When In1 K2 Tl1 [F-43m] is calculated with GGA-PBEsol, the density of electronic states g(E) within roughly 0.2 eV on either side of the Fermi level is 0.203 states/eV per atom and the avg. Fermi velocity vF is 6.175 10⁵ m/s.
When alpha-SnO [P4/nmm] is calculated with rev-vdW-DF2, the average volume per atom is 17.9 Å^3/atom. When it is measured, the volume is 17.46 Å³/atom (diffraction).
We ran GGA-PBE on a neutral Ga-site vacancy (V_Ga) (site 3 of 3) in Al1 As1 Ga3 P3 [R3m] (32-atom cell, chemical potentials of the pure elements) and found that its defect formation enthalpy ΔHf is 4.14 eV.
We ran LDA on a neutral Si vacancy (next to 3 Ge and 1 Si) in GeSi3 [P3m1] (under -1.5% of biaxial strain in the (0001) plane, 36-atom cell) (remark: doubtful) and found that its computed gap between the highest occupied and lowest unoccupied levels is 0.000 eV.
When a sheet of PbC2O4 (lead oxalate) [P-1] (number of layers: 2) is calculated with HSE06@PBE, the computed Eg^dir is 4.354 eV.
We ran revPBE on the face-centered cubic nickel(001) surface (10.4 Å thick film) and found that its work function is 4.78 eV. Experiment gives it a work function of 5.22 eV ((001) face).
When a neutral Se vacancy in 2H-WSe2 [P63/mmc] (24-atom cell, W-rich) is calculated with LDA (remark: doubtful: it includes the strain energy of another functional's geometry), the defect formation enthalpy ΔHf is 2.52 eV.
We ran MACE-MPA-0 (machine-learned potential) on Ga3 O6 Sc1 [R3] and found that its alloy formation enthalpy from the R-3c parent compounds Sc2O3 and Ga2O3 is 25.08 meV atom⁻¹.
We ran PBEsol+D3(BJ)-ATM on the Ge3 Si1(11-20) surface [R3m] (slab thickness 11.8 Å, H-passivated) and found that its valence band maximum below the vacuum level is 4.30 eV.
We ran LDA on a neutral Ga-on-Al antisite (next to 1 As and 3 Sb) in GaAl2As2Sb [P3m1] (24-atom cell, from the pure elements) and found that its defect formation enthalpy ΔHf is 0.06 eV.
We ran r²SCAN on Cd at the Al position (Cd_Al) in C15 CaAl2 [Fd-3m] (1 out of 32) (remark: doubtful) and found that its substitution energy is 0.36 eV.
We ran r2SCAN+D3(BJ) on Si at the Ga position (Si_Ga) in Cl1 Cu1 Ga1 P1 [I212121] (Si doping level: 25%) and found that its computed gap between the highest occupied and lowest unoccupied levels is 0.000 eV.